PET-OMat-S (machine-learned potential) gives SrSi6N8 (Imm2, No. 44) (uniaxially strained by -3% along [001]) a volume per atom of 11.8 Å³ per atom. Experimentally, unstrained SrSi6N8 (Imm2) has a volume of 11.64 Å³/atom (diffraction).
PET-MAD-S 1.6 (machine-learned potential) gives Ge3As4 (P31c, No. 159) (remark: without LO-TO splitting) a highest phonon wavenumber at q = 0 (without LO–TO splitting) of 282 1/cm.
GGA-PBEsol gives SnSi2O6 (C2, No. 5) (uniaxially strained by -3% along [100]) a maximum first-shell O–neighbour separation r_max of 1.636 angstrom and a mean transverse strain ε_trans of 0.808 %.
GGA-PBE gives Mg2Mn2N (P4/mmm, No. 123) (uniaxially strained by +1.5% along [100]) (remark: not the ground state) an electronic density of states near the Fermi level (within about 0.2 eV) of 0.611 states/eV per atom, a degree of spin polarisation around EF of -21.55 % and a largest local spin magnetic moment μ_spin of 3.615 μB.
LDA gives L11 NiCu (R-3m, No. 166) (biaxially strained by -2% in the (0001) plane) an average Fermi velocity of 3.831 10⁵ m/s and a largest local spin magnetic moment μ_spin of 0.000 μB.
LDA predicts that a nanosheet of HfZrVSe6 (+0.5% in-plane biaxial strain) has a theoretical VBM–CBM gap of 0.00 eV.
r²SCAN+rVV10 gives Ga6N5As (R32) an E_form of -0.11 eV/atom.
HSE06@PBE predicts that Cs2CdPbBr6 (P4/mmm) (-1.5% biaxial strain in the (100) plane) has a theoretical VBM–CBM gap of 1.41 eV.